tetragonal Hf2N2O (#139) by r2SCAN (remark: without LO-TO splitting) → highest optical phonon frequency at Γ 819 cm^-1
cubic Ba2CdH6 (#225) by PET-OMAD-S+D3(BJ) (machine-learned potential) → ΔHf -0.40 eV atom⁻¹
MgBeZn2S4 (P3m1) by PBEsol → theoretical energy gap 2.69 eV
hexagonal NaBeAs (#194) by PET-MAD-S 1.6 (machine-learned potential) → volume per atom 18.7 Å³ per atom; vs measured: volume = 18.85 Å³/atom (diffraction)
monoclinic LuO2 (#12) by PBEsol → ε∞ (isotropic average) 4.338, n_avg (long-wavelength limit, mean over directions) 2.083
η-Ti3N2 by r2SCAN+SOC → DOS within ~0.2 eV of EF 0.408 states/eV per atom
orthorhombic In3SbP3As (#38) by HSE06 → B0 49 GPa
trigonal ZrWSSe3 (#156) by SCAN → DOS within ~0.2 eV of EF 0.304 states/eV per atom